DFT results

r²SCAN+D3(BJ) predicts that CHF3 in #173 (at 3 GPa) has an average volume per atom of 9.6 Å3/atom. BEEF-vdW predicts that Pd5IrSi3 in #119 has an average volume per atom of 15.7 Å3/atom. PBEsol gives MoCr2Ge in Ama2 (at 9 GPa) an average volume per atom of 12.3 Å3/atom. MACE-MPA-0 (machine-learned potential) gives ZnSrS2O8 in #147 an average volume per atom of 13.2 Å3/atom. HSE06 predicts that ScAsO3 in R3m has an average volume per atom of 14.6 Å3/atom. PBEsol predicts that Ga4Co3Pt in #146 (spins alternating (0001) planes) has an average volume per atom of 12.7 Å3/atom. LDA predicts that Mg4CsPAs2 in #123 has an average volume per atom of 24.6 Å3/atom. HSE06 gives HfZr2Ni4Ge4 in Immm (-0.5% uniaxial strain along [100]) an average volume per atom of 14.8 Å3/atom. HSE06+D3 gives C12H4F4Cl2Se2 in #2 (-1.5% uniaxial strain along [010]) an average volume per atom of 14.1 Å3/atom. PBEsol predicts that Al2LuLaO6 in #164 (at 10 GPa) has an average volume per atom of 11.7 Å3/atom. BEEF-vdW predicts that CoLaMg2Ba in #123 has an average volume per atom of 29.1 Å3/atom. GFN1-xTB (tight binding) predicts that Al5GaInP7 in #160 has an average volume per atom of 22.2 Å3/atom. PET-OMat-S (machine-learned potential) predicts that PrCuAl3 in I4mm has an average volume per atom of 19.3 Å3/atom. r2SCAN gives La3GdO in #123 an average volume per atom of 28.3 Å3/atom. r2SCAN gives AlYLu2O6 in #148 an average volume per atom of 12.3 Å3/atom. HSE06 gives TaRb2Br6 in #225 an average volume per atom of 34.4 Å3/atom. vdW-DF2 gives In8CuBiNi2 in #89 an average volume per atom of 26.8 Å3/atom. PBEsol predicts that AlLiMg2Te4 in #121 has an average volume per atom of 31.5 Å3/atom. r2SCAN gives CoNi2Ge4 in R-3m an average volume per atom of 14.2 Å3/atom. As measured, Ta2SrBa3O9 (P63/mmc) has a volume of 16.34 Å³/atom (diffraction). r2SCAN predicts that Ta2SrBa3O9 in #164 has an average volume per atom of 15.6 Å3/atom. HSE06 gives ordered Ta1.5Nb1.5Pt in #25 an average volume per atom of 17.2 Å3/atom. SCAN gives AgLuKFrCl6 in #216 an average volume per atom of 29.2 Å3/atom. PBEsol predicts that Sr4PSbICl in #1 has an average volume per atom of 34.6 Å3/atom. r²SCAN-L gives InAg4Sc5 in #123 an average volume per atom of 20.6 Å3/atom. r2SCAN predicts that Au3Ca2As4 in #99 has an average volume per atom of 21.4 Å3/atom. PBEsol gives Sc2Ba2O5 in #55 (at 4 GPa) an average volume per atom of 14.8 Å3/atom. r2SCAN gives HgSnPb2Te4 in #10 an average volume per atom of 32.5 Å3/atom. PBEsol predicts that Al2CuLiSe2S2 in #5 has an average volume per atom of 20.4 Å3/atom. PBEsol predicts that In4GaSb4As in I-4m2 has an average volume per atom of 32.1 Å3/atom. BEEF-vdW gives Cu3Ti in Pmmn an average volume per atom of 13.3 Å3/atom. PET-MAD-S 1.6 (machine-learned potential) predicts that ordered Cd0.75Zn0.25S0.5Te0.5 in #160 (-0.5% biaxial strain in the (0001) plane) has an average volume per atom of 28.2 Å3/atom. GAM predicts that BeTe (beryllium telluride) in #216 (+1.2% uniaxial strain along [110]) has an average volume per atom of 23.8 Å3/atom.